Q: What does r²SCAN give for YSc2InN4 in I-4m2 (uniaxially strained by -1% along [001])?
A: The computed VBM–CBM gap is 1.16 eV.

Q: What does TPSS give for MoP in P6_3/mmc (wurtzite input cell)?
A: The computed VBM–CBM gap is 0.00 eV.
As measured, MoP (P-6m2) has a band gap of 0 eV (a metal, no gap).

Q: What does GLLB-SC give for TiSiC2 in P3m1 (at 6 GPa)?
A: The computed VBM–CBM gap is 1.98 eV.

Task: estimate the WC result for ScNi6AsP3 in P-6m2 (uniaxially strained by -2.4% along [0001]).
Answer: computed VBM–CBM gap 0.00 eV

Task: estimate the DFT-LDA result for TiCO4 in P6_3mc.
Answer: computed VBM–CBM gap 3.51 eV

Q: What does PW91 give for Ru2B3 in P6_3/mmc (biaxially strained by +2% in the (10-10) plane)?
A: The computed VBM–CBM gap is 0.00 eV.

Q: What does rev-vdW-DF2 give for AgCuAl2 in P2/m (biaxially strained by -2.4% in the (001) plane)?
A: The computed VBM–CBM gap is 0.00 eV.

Q: What does GGA-PBE give for ZrSiO4 in Pmmm?
A: The computed VBM–CBM gap is 1.43 eV.
In the lab, ZrSiO4 (phase not stated) shows a band gap of 6.5 eV (approximate).

Task: estimate the r²SCAN result for RbLaSn2S6 in P4/mmm.
Answer: computed VBM–CBM gap 0.00 eV

Task: estimate the HSE result for In2NP in P-4m2 (in the unit cell of In2NAs).
Answer: computed VBM–CBM gap 0.00 eV

Task: estimate the r²SCAN result for Si2CO6 in C2 (uniaxially strained by +2.4% along [010]).
Answer: computed VBM–CBM gap 6.99 eV

Q: What does GGA-PBEsol give for ordered In0.5Ga0.5N in P3m1 (uniaxially strained by -3% along [1-100]) (remark: doubtful: the gap is so narrow that the bands may be crossed or inverted)?
A: The computed VBM–CBM gap is 0.09 eV.
As measured, In0.5Ga0.5N (alloy, wurtzite, P63mc) has a band gap of 1.75 eV (film, 295 K, optical absorption).

Q: What does r²SCAN give for C54 TiSi2 (external pressure of 8 GPa)?
A: The computed VBM–CBM gap is 0.00 eV.
In the lab, TiSi2 (Fddd) at ambient pressure shows a band gap of 0 eV (a metal, no gap).

Q: What does PW91 give for GaBP2 in R3m (in the unit cell of InBP2)?
A: The computed VBM–CBM gap is 0.71 eV.

Task: estimate the GGA-PBE result for 4H-SiC in P63mc.
Answer: computed VBM–CBM gap 2.23 eV
Measurements on it find a band gap of 3.2 eV (4H, 300 K).

Task: estimate the HSE03 result for TaVSe5 in Pm (+2% biaxial strain in the (001) plane).
Answer: computed VBM–CBM gap 0.64 eV

Task: estimate the PBE0@PBE result for BaSnZr2O6 in Pmm2 (+1% equibiaxial strain in (001), other strain components zero).
Answer: computed VBM–CBM gap 4.80 eV

Task: estimate the GGA-PBE result for Li2Ag3 in I4/mmm (biaxially strained by +2.4% in the (001) plane).
Answer: computed VBM–CBM gap 0.00 eV

Task: estimate the DFT-LDA result for TaNbCN in P4/mmm.
Answer: computed VBM–CBM gap 0.00 eV

Task: estimate the PBE0 result for Sn4SSe3 in Pm.
Answer: computed VBM–CBM gap 1.76 eV
As measured, Sn4SSe3 (alloy, Pnma) has a band gap of 0.99 eV (77 K).

Task: estimate the r²SCAN result for ordered In0.5Ga0.5Sb in P3m1 (uniaxially strained by -3% along [11-20]).
Answer: computed VBM–CBM gap 0.00 eV
Experiment gives unstrained In0.5Ga0.5Sb (alloy, F-43m) a band gap of 0.34 eV.

Task: estimate the r²SCAN result for IrPdSi2 in Pmn2_1 (+3% equibiaxial strain in (001), other strain components zero).
Answer: computed VBM–CBM gap 0.00 eV

Q: What does GGA-PBE give for Hf4VCN4 in R3m?
A: The computed VBM–CBM gap is 0.00 eV.

Task: estimate the DFT-LDA result for ordered SnGe0.5Si1.5N4 in Pm (+2.4% strain along the [001] axis, no transverse cell relaxation).
Answer: computed VBM–CBM gap 1.84 eV

Q: What does HSE06@PBE give for ordered Al0.75In0.25P in P-43m (biaxially strained by +0.5% in the (001) plane)?
A: The computed VBM–CBM gap is 2.35 eV.

Q: What does r²SCAN give for ordered In0.25Ga0.75As in Amm2?
A: The computed VBM–CBM gap is 0.40 eV.
When In0.25Ga0.75As (alloy, F-43m) is measured, the band gap is 1.18 eV (film, strained on GaAs, optical measurement).

Task: estimate the GGA-PBEsol result for Pt in Fm-3m (-0.5% biaxial strain in the (001) plane).
Answer: computed VBM–CBM gap 0.00 eV
In the lab, unstrained Pt (Fm-3m) shows a band gap of 0 eV (a metal, no gap).

Q: What does HSE06@PBE give for ordered Cd0.5Zn0.5SnO3 in R3?
A: The computed VBM–CBM gap is 2.90 eV.

Task: estimate the HSE06@PBE result for SiO2 in P6222 (+3% biaxial strain in the (10-10) plane, other dimensions held).
Answer: computed VBM–CBM gap 7.09 eV
When unstrained SiO2 (phase not stated) is measured, the band gap is 8.8 eV.

Task: estimate the GGA-PBEsol result for SnPI in Cm (+2.25% [010]/[001] shear strain).
Answer: computed VBM–CBM gap 0.41 eV

Task: estimate the vdW-DF-C09 result for MgNiTi2O6 in R3.
Answer: computed VBM–CBM gap 1.17 eV

Q: What does r²SCAN give for alpha-ZrNI?
A: The computed VBM–CBM gap is 1.74 eV.